Computed values

According to PET-MAD-S 1.6 (machine-learned potential), RbHS (space group #11) (under biaxial strain of -0.75% in the (010) plane) has a volume per atom of 26.0 Å³ per atom. According to PBEsol, Mg₂CdZnTe₄ (space group #160) has a conduction-band effective mass of 0.11 m₀. At the SevenNet-0 (machine-learned potential) level, Mg9InAl2 (space group P4/mmm) shows an incompressibility of 41 GPa. According to evGW0@r²SCAN, In₃GaP₃As (space group #38) (under biaxial strain of +2% in the (001) plane) has a theoretical smallest direct gap of 1.083 eV. At the PBEsol+DMFT level, NbAl₃ (space group #123) shows a largest lasting magnetic moment of any d shell in the paramagnetic regime of 0.071 μ_B, a max. d-shell μ_inst of 1.719 μ_B and a mass enhancement m*/m of 1.048. At the r²SCAN level, Zr₄Pt₃NiGe₄ (space group #160) shows a volume per atom of 18.9 Å³ per atom. At the HSE06 level, LuCoIn₅ (space group #123) (remark: without LO-TO splitting) shows a highest-frequency Γ mode without LO–TO splitting of 199 cm⁻¹. According to HSE06, Ir₄P₄TeS₃ (space group #146) has a theoretical band gap of 2.04 eV. As measured, SnO2 (Pbcn) has a band gap of 3.74 eV (film, optical transmission). At the HSE06 level, columbite-type SnO₂ shows a theoretical smallest direct gap of 3.135 eV. According to PBEsol, Ti₄Si₃GeSe₄ (space group #121) (remark: doubtful: differences from other cells or methods may come from unequal k-meshes, smearings or other settings) has a wavenumber of the lowest-lying optical phonon at the Brillouin zone centre (negative if imaginary) of 133.1 cm⁻¹. At the r²SCAN level, Be₂Zn₃S₂Se₃ (space group #160) shows a volume per atom of 19.3 Å³ per atom. In the lab, unstrained PtTe (R-3m) shows a band gap of 0 eV (a metal, no gap). According to HISS, PtTe (space group #166) (under biaxial strain of -1.6% in the (0001) plane) has a theoretical band gap of 0.00 eV.